crystal, symmetry, case, method, remark, result, measured
β-zirconium molybdate, -, -1% strain applied along the [100] axis, DFT-PBE, -, lattice constant a 11.38 Å; unit-cell edge length b 8.153 Å; cell parameter along the c axis 7.572 Å; theoretical density 4.591 g cm⁻³; average nearest-neighbor distance 1.841 Å; shortest bond length from Zr to its first coordination sphere 2.130 Å, "ZrMo2O8 (C2/c): a = 11.433, b = 7.935, c = 7.46 Å (single crystal, single-crystal diffraction, on the paper's own axes); unstrained ZrMo2O8 (monoclinic, C2/c): density 4.771 g/cm³ (powder, X-ray density, X-ray diffraction)"
Sc2InN3, P-3m1, biaxially strained by -1.2% in the (0001) plane, HSE03, -, calculated lowest direct band-gap energy E_dir 3.028 eV, -
NbSeF2, P4/mmm, -, DFT-PBE, -, N(E) within ~0.2 eV of EF 0.525 states/eV per atom; average electron speed at the Fermi level 4.670 10⁵ m/s; VRH shear modulus G 39.66 GPa; Young's modulus E in the Hill approximation 103.9 GPa; elastic stiffness coefficient c11 218.9 GPa; elastic stiffness coefficient c12 15.85 GPa, -
GeSi5, I-4m2, biaxially strained by -1% in the (110) plane, GFN1-xTB (tight binding), -, lowest zone-center optical phonon frequency (negative if imaginary) 94.24 cm^-1, -
SnSi2Ge3, I-4m2, +0.75% biaxial strain in the (001) plane, GFN1-xTB (tight binding), -, volume 25 Å^3/atom, -
L12 Fe3Ni, Pm-3m, -3.6% biaxial strain in the (111) plane, EAM (force field), -, total energy per atom referenced to zero strain 57.26 meV/atom; ⟨σ∥⟩ (tension positive) -28.26 GPa, -
rhombohedral germanium monotelluride, -, biaxially strained by -2% in the (0001) plane, DFT-PBEsol, -, total energy per atom referenced to zero strain 7.255 meV/atom; ⟨σ∥⟩ (tension positive) -2.183 GPa, -
NbOsO4, Cmmm, +1% strain applied along the [100] axis, DFT-PBEsol, -, calculated electronic band gap 0.0 eV, -
Ba3Y2S6, I4/mmm, -, DFT-PBEsol, -, electron band mass 0.98 m_e, -
Hf2ZrNbO8, P2, -, DFT (r2SCAN), -, volume 14 Å^3/atom, -
YScN2, Cm, -, PET-OMat-S (machine-learned potential), -, incompressibility 168 GPa, -
ordered TiS0.25SeTe0.75, Pm, -, rVV10, -, N(E) within ~0.4 eV of EF 0.631 states/eV per atom, -
TaSi2 (tantalum disilicide), P6/mmm, -, DFT-PBEsol, -, volume 14 Å^3/atom, TaSi2 (P6422): volume 14.47 Å³/atom (diffraction)
ordered MgSe0.8Te0.2, I-4m2, -, PET-OMat-S (machine-learned potential), -, enthalpy of formation -1.2 eV atom⁻¹, -
Fe3Co3B4O12, R3, -, DFT (r2SCAN), -, total magnetic moment per atom 0.1 μ_B/atom, -
NaHSO4 (sodium hydrogen sulfate), P2_1/c, -, LAK, -, electron band mass 0.53 m_e, -
LuGaSn, Imma, at 1.5 GPa, DFT-PBE, -, calculated electronic band gap 0.0 eV, -
Ge2VBiS5, P3m1, at 3 GPa, DFT (LDA), -, total magnetic moment per atom 0.2 μ_B/atom, -
CuAgInGaO4, P3m1, -, DFT-PBE, -, volume 13 Å^3/atom, -
ordered Al0.25Ga0.75N, P3m1, -0.75% strain applied along the [11-20] axis, GW (G₀W₀@PBE), -, calculated lowest direct band-gap energy E_dir 3.581 eV, "Al0.25Ga0.75N (alloy, P63mc): band gap 3.95 eV (film, 106 nm, 300 K, spectroscopic ellipsometry)"
ZrSi, Fm-3m, on the lattice of ZrAs, SevenNet-l3i5 (machine-learned potential), -, incompressibility 115 GPa, -
CsSr2AsI2, P-6m2, -, rSCAN, -, enthalpy of formation -1.6 eV atom⁻¹, -
TlO4Cl, F-43m, "+3% biaxial strain in the (001) plane, other dimensions held", DFT (LDA), doubtful, directional harmonic mean hole mass ⟨1/mh*⟩⁻¹ 2.323 m_e, -
ordered W0.5Mo0.5N, P-3m1, +3% biaxial (0001) strain at constant perpendicular cell length, DFT-PBE, -, N(E) within ~0.2 eV of EF 0.477 states/eV per atom; average electron speed at the Fermi level 6.717 10⁵ m/s; ⟨σ∥⟩ (tension positive) 20.65 GPa, -
CuSnO2, P4mm, at 2 gigapascals, PBE+D3, -, N(E) within ~0.2 eV of EF 0.436 states/eV per atom; average electron speed at the Fermi level 3.472 10⁵ m/s, -
Mn3Fe2TiO8, C2/m, -, PBE+U, -, volume 12 Å^3/atom, -
BaI2 (barium iodide), Fm-3m, -, DFT-PBE, -, theoretical density 4.456 g cm⁻³; average nearest-neighbor distance 3.617 Å; lattice constant a 8.354 Å; mean distance between the iodine site and the 4 closest atoms 3.617 Å, "BaI2 (C23, Pnma): density 5.15 g/cm³"
InNbC2, P6_3mc, -, hybrid DFT (HSE06), -, calculated electronic band gap 1.0 eV, -
Ba2ZnN2, I4/mmm, -3% biaxial strain in the (100) plane, MACE-MPA-0 (machine-learned potential), without LO-TO splitting, highest Γ-point phonon frequency 688 cm^-1, -
CaRuO2S, P4/mmm, -, DFT-PBEsol, doubtful, largest local spin magnetic moment μ_spin 0.012 Bohr magnetons, -
ordered Ba0.5Sr0.5ZrO3, Pmm2, -, DFT-PBEsol, -, VRH shear modulus G 84.15 GPa; Young's modulus E in the Hill approximation 213.8 GPa; Poisson's ratio (Voigt–Reuss–Hill average) 0.270; polycrystalline longitudinal elastic wave velocity vl 6.796 km/s; S-wave velocity of the polycrystalline material 3.813 km/s, -
ordered AlSe0.75S0.25, P3m1, -, PET-MAD-S 1.6+D3(BJ) (machine-learned potential), -, enthalpy of formation -0.9 eV atom⁻¹, -